Calculated properties

crystal; space group; system; functional; remark; result; lab value
LaInSe₂; #38; -; PET-OMAD-S (machine-learned potential); -; bulk modulus 53 GPa; -
MgAl₂Se₄; #166; -; BEEF-vdW; -; volume 25.6 Å³/atom; -
HfIrGe₂; #129; -; r2SCAN; -; lowest optical phonon at the zone centre (negative if imaginary) 82.10 cm⁻¹; -
Se; #12; at 4 GPa; vdW-DF2; without LO-TO splitting; top optical phonon 164 cm-1; Se (P3221) at ambient pressure: highest zone-centre phonon 237 cm⁻¹ (Raman-active A1 mode)
LaPt₂Zn₂; #123; -; PBEsol; -; bulk modulus 124 GPa; -
Ba₆MgZnS₈; #155; -; HSE06; without LO-TO splitting; top optical phonon 443 cm-1; -
CaAg2Te2; P-3m1; -; r2SCAN; -; theoretical smallest direct gap 1.444 eV; -
SrInO₆I; #149; on the lattice of RaInO6I; GAM; -; static permittivity 15.0; -